Calculated properties

We ran LDA on fcc Sr and found that its mean atomic volume is 48.7 A^3/atom. Experimentally, Sr (Fm-3m) has a volume of 56.32 Å³/atom (diffraction).

When RbLi3I4 (space group Pm-3m) is calculated with PET-OMAD-S (machine-learned potential), the mean atomic volume is 34.0 A^3/atom.

When In2GaAs3 (space group P-3m1) is calculated with RPBE+D3, the mean atomic volume is 22.2 A^3/atom.

We ran GGA-PBEsol on B2 MgAu (space group Pm-3m) and found that its mean atomic volume is 17.3 A^3/atom. As measured, it has a volume of 17.48 Å³/atom (diffraction).

When c-BN is calculated with GGA-PBEsol, the mean atomic volume is 5.9 A^3/atom. Experiment gives BN (F-43m) a volume of 5.91 Å³/atom (diffraction).

We ran PET-OMat-S (machine-learned potential) on CuZnP (space group F-43m) and found that its mean atomic volume is 15.2 A^3/atom.

We ran GGA-PBE on rock-salt SrS (pressurized to 6 GPa) and found that its mean atomic volume is 25.2 A^3/atom. As measured, SrS (Fm-3m) at ambient pressure has a volume of 27.26 Å³/atom (diffraction).

We ran PET-OMat-S (machine-learned potential) on CoNiSn2 (space group P4/mmm) and found that its mean atomic volume is 16.0 A^3/atom.

When TaN (space group P-62m) is calculated with GGA-PBEsol, the mean atomic volume is 11.2 A^3/atom. In the lab, it shows a volume of 11.34 Å³/atom (diffraction).

We ran PET-MAD-S 1.6 (machine-learned potential) on HfZr3C4 (space group P4/mmm) and found that its mean atomic volume is 13.0 A^3/atom.

When Cu3Au-type Pt3In (-0.5% isotropic strain within the (001) plane) is calculated with vdW-DF-C09, the mean atomic volume is 16.1 A^3/atom. In experiments on unstrained Pt3In (Pm-3m), the volume is 15.86 Å³/atom (diffraction).

When zinc-blende InP (+1% isotropic strain within the (110) plane) is calculated with GGA-PBEsol, the mean atomic volume is 25.8 A^3/atom. Experimentally, unstrained InP (F-43m) has a volume of 25.03 Å³/atom (diffraction).

When zinc-blende AlAs (space group F-43m) (-0.8% isotropic strain within the (111) plane) is calculated with GGA-PBEsol, the mean atomic volume is 22.7 A^3/atom. As measured, unstrained AlAs (F-43m) has a volume of 22.67 Å³/atom (diffraction).

When NiAs-type SnCu is calculated with vdW-DF2, the mean atomic volume is 22.1 A^3/atom. Experimentally, it has a volume of 19.33 Å³/atom (diffraction).

When zinc-blende ZnSe (space group F-43m) (+1% isotropic strain within the (001) plane) is calculated with MACE-MPA-0 (machine-learned potential), the mean atomic volume is 23.9 A^3/atom. As measured, unstrained ZnSe (F-43m) has a volume of 22.55 Å³/atom (diffraction).

When InAl2N3 (space group P3m1) (-1.5% isotropic strain within the (0001) plane) is calculated with GGA-PBEsol, the mean atomic volume is 11.8 A^3/atom.

We ran GGA-PBE on MoAg (space group Pmma) and found that its mean atomic volume is 16.5 A^3/atom.

When Ag3Sb (space group P-3m1) is calculated with GGA-PBEsol, the mean atomic volume is 19.1 A^3/atom. In the lab, Ag3Sb (Pmm2) shows a volume of 18.93 Å³/atom (diffraction).

When α-AlF3 (space group R-3c) (-1.5% isotropic strain within the (0001) plane) is calculated with PET-OMat-S (machine-learned potential), the mean atomic volume is 11.3 A^3/atom. As measured, unstrained AlF3 (R-3c) has a volume of 10.92 Å³/atom (diffraction).

When CsO (space group Immm) (+2.4% isotropic strain within the (001) plane) is calculated with r²SCAN, the mean atomic volume is 27.4 A^3/atom. As measured, unstrained CsO (Immm) has a volume of 26.11 Å³/atom (diffraction).

We ran PET-MAD-S 1.6 (machine-learned potential) on AlB2-type ZrB2 and found that its mean atomic volume is 10.3 A^3/atom. Measurements on it find a volume of 10.18 Å³/atom (diffraction).

We ran PET-OMAD-S (machine-learned potential) on BeZn2Se3 (space group I-4m2) and found that its mean atomic volume is 20.5 A^3/atom.

We ran GGA-PBEsol on T2-MgAl2C2 (pressurized to 8 GPa) and found that its mean atomic volume is 10.8 A^3/atom. In the lab, MgAl2C2 (P-3m1) at ambient pressure shows a volume of 11.49 Å³/atom (298 K, diffraction).

When In2GaPAs2 (space group I-4m2) is calculated with r2SCAN+D3(BJ), the mean atomic volume is 25.2 A^3/atom.